Computed values

Within r2SCAN+SOC, Rh3Zn2Sb [P-3m1] is found to have a volume of 14.5 Å3/atom.
Ti₃Ru [No. 223] was studied in rMS-RPBEl, where its volume equals 15.8 Å3/atom.
Within r²SCAN, stannite Cu2ZnGeSe4 [I-42m] is found to have a volume of 21.8 Å3/atom. When it is measured, the volume is 21.73 Å³/atom (diffraction).
MgZrN₂ [No. 166] (15 GPa) was studied in rSCAN, where its volume equals 10.6 Å3/atom.
V₃Mo₅ [No. 123] (4 GPa) was studied in r2SCAN+rVV10, where its volume equals 14.3 Å3/atom.
LiInSb [No. 164] was studied in SCAN+rVV10, where its volume equals 27.2 Å3/atom.
Within LDA, HfGeSi₂O₈ [No. 71] is found to have a volume of 9.3 Å3/atom.
Within HISS, ZrAuAl₅ [No. 123] is found to have a volume of 17.6 Å3/atom.
Cu₂MgIn₂Se₅ [No. 8] was studied in MACE-MPA-0+D3(BJ) (machine-learned potential), where its volume equals 24.7 Å3/atom.
Zn₂GeSiN₄ [No. 6] was studied in SG4, where its volume equals 10.9 Å3/atom.
TaB4 [P63/mmc] was studied in SevenNet-l3i5 (machine-learned potential), where its volume equals 9.0 Å3/atom.
InGa₃NAs₃ [No. 6] was studied in HSEsol, where its volume equals 20.1 Å3/atom.
Within optB86b-vdW, GaAlB₂N₄ [No. 160] (10 GPa) is found to have a volume of 8.1 Å3/atom.
HgZn₂S₂Se [No. 44] was studied in PET-OMat-S (machine-learned potential), where its volume equals 23.4 Å3/atom.
Within GFN1-xTB (tight binding), SnGe [P-6m2] is found to have a volume of 28.3 Å3/atom.
TiAuZnGa [No. 47] was studied in vdW-DF, where its volume equals 17.1 Å3/atom.
CsRbPdH₄ [No. 47] was studied in N12, where its volume equals 22.6 Å3/atom.
Within GGA-PBEsol, In3Al2SbSe6 [C2/m] is found to have a volume of 24.2 Å3/atom.
Within BEEF-vdW, TiNi₄Ga [No. 216] is found to have a volume of 12.5 Å3/atom.
Within HSE, CdNiC₂O₆ [No. 148] (-1% (0001) biaxial strain) is found to have a volume of 10.2 Å3/atom.
AlRhF₆ [No. 148] (uniaxially strained by -1.5% along [11̄00]) was studied in r²SCAN, where its volume equals 11.0 Å3/atom.
CdZnSe₂ [No. 160] was studied in r²SCAN, where its volume equals 25.7 Å3/atom.
Cd₄Hg₃S₆Se [No. 160] (4 GPa) was studied in Stillinger-Weber (force field), where its volume equals 23.9 Å3/atom.
Within GGA-PBEsol, WC-type ruthenium monoboride is found to have a volume of 9.9 Å3/atom.